Simulation summary

DFT (PBEsol) predicts that Cd2Zn3S3Se2 [R3m, No. 160] ([0001] axis strained uniaxially by +0.8%) has a cell volume per atom of 22.8 Å³ per atom.

SevenNet-l3i5 (machine-learned potential) predicts that HfSiO4 [F-43m, No. 216] has a cell volume per atom of 23.4 Å³ per atom. In the lab, HfSiO4 (I41/amd) shows a volume of 10.73 Å³/atom (diffraction).

PBEsol+DMFT predicts that Co4Fe3Pd [P-6m2, No. 187] has a largest screened d-shell local moment in the paramagnetic phase of 1.748 μ_B, a maximum instantaneous local moment of a d shell of 2.370 μ_B and an effective mass enhancement of 2.927.

DFT (LDA) predicts that TaRhCoPt [Pmmm, No. 47] ([001] axis strained uniaxially by +0.5%) has a theoretical band gap of 0.00 eV.

DFT (PBEsol) gives Cu2AuIn4 [C2/m, No. 12] a lowest q = 0 optical phonon frequency ν_opt (minus sign if imaginary) of 63.68 cm⁻¹.

HSE06+D3 gives C10H10Fe [P2_1/c, No. 14] (at 3 GPa) a theoretical smallest valence-to-conduction band gap at the same k-point of 4.902 eV.

DFT (r2SCAN) predicts that BaSrPb4 [P2/m, No. 10] has a Pb-site bond length averaged over the 3 nearest neighbours of 3.094 Å.

hybrid DFT (HSE06) predicts that Mg2CuGaSe4 [C2, No. 5] has a theoretical band gap of 2.23 eV.